DFT results

Task: estimate the r²SCAN result for Ti$_3$C$_2$Si MAX phase.
Answer: formation enthalpy -0.97 eV atom⁻¹

Q: What does LAK give for orthorhombic InS (initial space group P21/c) (remark: doubtful: it includes the strain energy of another functional's geometry)?
A: The energy difference ΔE with respect to the Pnnm phase is 0.08 meV atom⁻¹.

Q: What does GGA-PBEsol give for Ba2HgFeS4 in P4/mmm (-1% biaxial strain in the (110) plane)?
A: The magnetic moment is 0.40 μB/atom.

Q: What does GFN1-xTB (tight binding) give for InGa4As5 in R3m?
A: The lowest optical-branch frequency at the BZ center (negative for an imaginary mode) is 22.37 cm-1.

Q: What does PBE+D3(BJ) give for a two-dimensional crystal of ordered Ge$_{0.5}$Sn$_{0.5}$Te$_2$?
A: The E$_{vac}$ − E$_F$ is 4.27 eV.

When Si0.75Ge0.25 (diamond-type random alloy, Fd-3m) is measured, the highest zone-centre phonon is 502 cm⁻¹ (film, 300 K, Raman scattering).
Task: estimate the GGA-PBEsol result for GeSi3 in P-6m2 (+0.75% biaxial strain in the (11-20) plane) (remark: without LO-TO splitting).
Answer: ω$_{max}$(Γ) 487 cm-1

Q: What does MACE-MPA-0 (machine-learned potential) give for Ni$_3$Co$_3$Mg$_2$C$_2$ in P4mm, tetragonal?
A: The formation enthalpy is -0.12 eV atom⁻¹.

Task: estimate the DFT-LDA result for ZnCd$_2$Se$_3$ in P3m1, trigonal.
Answer: G$_H$ 19.57 GPa, Hill Young's modulus E$_H$ 52.92 GPa, single-crystal elastic constant C11 88.55 GPa, single-crystal elastic constant C12 44.49 GPa and single-crystal elastic constant C13 42.12 GPa

Task: estimate the r²SCAN result for TiZrSr$_2$O$_6$ in Fm-3m, cubic ((111)-plane biaxial strain: +1%).
Answer: computed bandgap energy 2.81 eV

Task: estimate the GGA-PBEsol result for Zr$_2$HfSiO$_8$ in Cm, monoclinic (remark: doubtful).
Answer: hole eff. mass (directional harmonic avg.) 5.621 mₑ

Q: What does PBE+D3(BJ) give for Mo2SSe3 in P-3m1 (+1.6% biaxial strain in the (0001) plane, other dimensions held)?
A: The elastic strain energy is 6.706 meV atom⁻¹ and the avg. in-plane stress (+ = tension) is 3.594 GPa.

Q: What does GGA-PBEsol give for SnSi$_2$O$_6$ in C222, orthorhombic (remark: without LO-TO splitting)?
A: The ω$_{max}$(Γ) is 1165 cm-1.

Task: estimate the GGA-PBE result for WSiC$_2$ in P6$_3$mc, hexagonal.
Answer: D(E) averaged from about 0.4 eV below to about 0.4 eV above E$_F$ 0.393 states/eV per atom

Q: What does GGA-PBEsol give for CuBiSeO in P4/nmm, tetragonal ((110)-plane biaxial strain: -3%)?
A: The lowest optical-branch frequency at the BZ center (negative for an imaginary mode) is 51.40 cm-1.

Q: What does RPBE give for zinc-blende Si$_{0.5}$Ge$_{0.5}$?
A: The polycrystalline longitudinal sound velocity is 6.302 km s⁻¹, the S-wave velocity of the polycrystalline material is 3.916 km s⁻¹ and the Debye temperature from elastic constants is 452.3 K.

Task: estimate the GFN1-xTB (tight binding) result for spinel Ga$_2$ZnO$_4$ (+3.6% uniaxial deformation along [111]).
Answer: volume 11.9 A^3/atom